Simulation summary

Calculations on a two-dimensional crystal of Ag2Cl6Re (R-3) (thickness of 2 layers) with rev-vdW-DF2 yield an average nearest-neighbour interatomic distance of 2.414 Å, a vertical distance between the top and bottom atoms of 8.363 Å and an average spacing between neighboring layers of 5.470 Å.

Calculations on a two-dimensional crystal of P (biaxial strain ε∥ = +0.8%) with HSE06 hybrid DFT yield a CBM depth below vacuum of 3.78 eV.

Calculations on ordered PbS0.5Se0.5 (Pmm2) with GGA-PBEsol yield a cell volume per atom of 27.1 Å^3/atom.

Calculations on a C-on-Ge substitution (C_Ge) (next to 4 Ge) in ordered Si0.125Ge0.875 (P-43m) (1 of 56 replaced) with GGA-PBE yield a ΔE_sub of 2.22 eV.

With revTPSS, we obtain for a neutral Fe vacancy (V_Fe) (next to 4 Fe and 4 Sn) in Fe3Sn (Fm-3m) (32-atom simulation cell) an electronic DOS in a window of about ±0.4 eV centered on the Fermi energy of 0.836 states/eV per atom, a spin polarization P close to the Fermi level of -45.37 %, a cell spin magnetic moment of 50.73 μB and a largest single-site spin moment (m_max) of 2.576 μB.

With MACE-MPA-0 (machine-learned potential), we obtain for neutral antisite S on the Pb sublattice (S_Pb) in galena (PbS) (Fm-3m) (supercell size: 32 atoms, chemical potential limit: S-rich) an energy of formation of 1.56 eV.

With GGA-PBE, we obtain for a P-on-As substitution (P_As) in enargite AsCu3S4 (1 of 4 replaced) a ΔE_sub of -0.53 eV.

Calculations on a Ge-on-Sb substitution (Ge_Sb) (next to 1 Al and 3 Ga) in ordered Ga0.5Al0.5P0.5Sb0.5 (R3m) (1 of 8 replaced) with GGA-PBEsol yield an electronic DOS in a window of about ±0.4 eV centered on the Fermi energy of 0.088 states/eV per atom.

Calculations on the (111) surface of Cu2O (Pn-3m) (7.3 Å film) with GGA-PBEsol yield an average nearest-neighbour interatomic distance of 1.830 Å, a z_max − z_min of the slab's atomic positions of 6.176 Å and a shortest interatomic distance of 1.813 Å.

Calculations on the (11-20) face of AlO3Y (R-3c) (5.3 Å thin film) with PET-OMAD-S (machine-learned potential) yield a surface energy γ of 1.28 J m⁻².

With vdW-DF, we obtain for the (110) face of MnNi4 (I4/mmm) (3.4 Å thin film) (remark: doubtful) an E_vac − EF of 4.56 eV.

With revPBE, we obtain for the (100) face of Bi2In5P3 (I-4m2) (8.8 Å thin film) a CBM depth below vacuum of 3.79 eV.

Calculations on HfSnZr2S8 (P2/m) with DFT-LDA (remark: doubtful: it includes the strain energy of another functional's geometry) yield an enthalpy of mixing ΔH_mix from the P2/m end members HfZrS4 and SnZrS4 of 17.30 meV atom⁻¹.

Calculations on the (0001) face of corundum-type Ga2O3 (4.5 Å thin film) with revPBE yield a CBM depth below vacuum of 3.51 eV. In experiments on Ga2O3 (β), the electron affinity is 4 eV (bulk).

With GGA-PBE, we obtain for the (11-20) face of LaY (R3m) (5.5 Å thin film) an electronic DOS in a window of about ±0.2 eV centered on the Fermi energy of 2.135 states/eV per atom.

Calculations on the (010) face of Al3AsBi3In (Cm) (6.6 Å thin film) with r2SCAN+rVV10 (remark: doubtful) yield an E_vac − EF of 4.80 eV.

With DFT-LDA, we obtain for bcc Fe an electronic DOS in a window of about ±0.4 eV centered on the Fermi energy of 0.993 states/eV per atom, a spin polarization P close to the Fermi level of 28.31 % and a largest single-site spin moment (m_max) of 2.111 μB. When it is measured, the ordered moment is 2.2 μB (for Fe, neutron scattering).

With MS2, we obtain for neutral antisite C on the Si sublattice (C_Si) (site 1 of 3) in C5GeSi6 (P31m) (relative to the pure elements, supercell of 36 atoms) (remark: doubtful: it includes the strain energy of another functional's geometry) an energy of formation of 4.20 eV.

With MACE-MPA-0 (machine-learned potential), we obtain for an In-on-Al substitution (In_Al) in AlCuN4Si2 (I-4) (1 of 4 replaced) a ΔE_sub of 3.10 eV.

With GGA-PBEsol, we obtain for a thin (10-10)-oriented layer of AlCu (~7 Å thick ({211} of the parent cubic lattice), outermost Cu replaced by Ni) an average nearest-neighbour interatomic distance of 2.406 Å, a vertical distance between the top and bottom atoms of 5.183 Å and a nearest-neighbor distance between a substituted site and the rest of the film of 2.322 Å.

Calculations on Cd2SeTe (P3m1) with GGA-PBE yield an a-axis length of 4.537 Å and a c of 7.423 Å.

With r2SCAN meta-GGA, we obtain for neutral antisite Y on the Hf sublattice (Y_Hf) (next to 2 Co) in CoHf3Hg2Y3 (Amm2) (relative to the pure elements, supercell of 27 atoms) (remark: doubtful: it includes the strain energy of another functional's geometry) an energy of formation of 0.17 eV.

Calculations on ordered Hf1.5Zr1.5N2 (Cm) with GGA-PBEsol yield a formation energy of -1.55 eV atom⁻¹.

With GGA-PBEsol, we obtain for a thin (100)-oriented layer of Ni3Pt2 (roughly 8 Å in thickness, corresponding to a {211} face of the cubic parent) an electronic DOS in a window of about ±0.2 eV centered on the Fermi energy of 1.700 states/eV per atom, a spin polarization P close to the Fermi level of -69.72 % and a largest single-site spin moment (m_max) of 0.881 μB.